{"compound": "SnPbAs2", "space_group": "R3m", "method": "DFT (LDA)", "incompressibility [GPa]": 64}
{"compound": "trigonal barium strontium aluminum oxide (BaSrAl4O8)", "space_group": "P-31m", "method": "SG4", "c13 [GPa]": 54.97, "c33 [GPa]": 150.6, "c44 [GPa]": 46.20, "polycrystalline Poisson's ratio ν (Hill average)": 0.289, "polycrystalline P-wave velocity [km/s]": 6.444, "transverse wave speed cT in a polycrystalline solid [km/s]": 3.509}
{"compound": "orthorhombic magnesium nickel oxide (MgNiO2)", "space_group": "Pmmm", "method": "TASK", "magnetic moment per atom [μB per atom]": 0.00}
{"compound": "VCoGe", "space_group": "P4/nmm", "method": "DFT-PBEsol", "c33 [GPa]": 295.3, "c44 [GPa]": 36.55, "polycrystalline Poisson's ratio ν (Hill average)": 0.342, "polycrystalline P-wave velocity [km/s]": 5.891, "transverse wave speed cT in a polycrystalline solid [km/s]": 2.886, "Debye temperature derived from elastic moduli [K]": 399.2}
{"compound": "Sc4Sb2PSe", "space_group": "P4/mmm", "system": "on the lattice of Sc4As2PSe", "method": "HISS", "incompressibility [GPa]": 133}
{"compound": "KYbBr3", "space_group": "Pm-3m", "method": "GAM", "mean atomic volume [Å3/atom]": 37.3}
{"compound": "LaY2RhPd2Si3", "space_group": "Amm2", "method": "mBEEF", "mean atomic volume [Å3/atom]": 18.9}
{"compound": "orthorhombic Cu-Ag-Sn compound Cu5Ag5Sn2", "space_group": "Pmmm", "method": "SevenNet-0 (machine-learned potential)", "remark": "without LO-TO splitting", "top zone-centre optical mode [1/cm]": 179}
{"compound": "monoclinic barium strontium thallium selenide (BaSrTl4Se4)", "space_group": "P2/m", "method": "rVV10", "remark": "doubtful", "me* [m₀]": 0.44}
{"compound": "rhombohedral SiCl3", "space_group": "R-3", "method": "HSE06+BSE", "remark": "doubtful: the k-points may have missed a band edge, or a crossing of bands", "electron–hole binding energy of the lowest direct excitonic state [eV]": 2.051}
{"compound": "cubic silver tantalate (AgTaO3)", "space_group": "Pm-3m", "method": "DFT-HSE06", "mean atomic volume [Å3/atom]": 12.4, "expt.": "AgTaO3 (R3c): volume 12.10 Å³/atom (diffraction)"}
{"compound": "Ni6Ga2Cd", "space_group": "C2/m", "method": "DFT-r2SCAN", "E_f [eV atom⁻¹]": -0.06}
{"compound": "tetragonal CuCdGe2As4", "space_group": "I-4", "system": "+2.4% biaxial strain parallel to (001)", "method": "DFT-PBEsol", "strain energy per atom [meV atom⁻¹]": 5.553, "mean in-plane stress σ∥ (positive = tensile) [GPa]": 1.510}
{"compound": "rock-salt mercury(II) sulfide", "method": "vdW-DF3-opt1", "polycrystalline P-wave velocity [km/s]": 3.344, "transverse wave speed cT in a polycrystalline solid [km/s]": 1.426, "Debye temperature derived from elastic moduli [K]": 174.6, "expt.": "HgS (cinnabar, P3121): longitudinal speed of sound 2.4 km/s, transverse speed of sound 1.27 km/s; HgS (phase not stated): Debye temperature 152 K (calorimetric, extrapolated to 0 K)"}
{"compound": "tetragonal Ta-Pd compound Ta2Pd", "space_group": "I4/mcm", "system": "using the Ta2Ni cell parameters", "method": "DFT-HSE06", "DOS near EF (about ±0.2 eV) [states/eV per atom]": 0.645}
{"compound": "trigonal lanthanum yttrium lutetium oxide (La3Y2LuO9)", "space_group": "P3m1", "method": "MACE-MPA-0+D3(BJ) (machine-learned potential)", "c11 [GPa]": 193.0, "c12 [GPa]": 144.7, "c13 [GPa]": 93.07, "c33 [GPa]": 159.3, "c44 [GPa]": 67.84}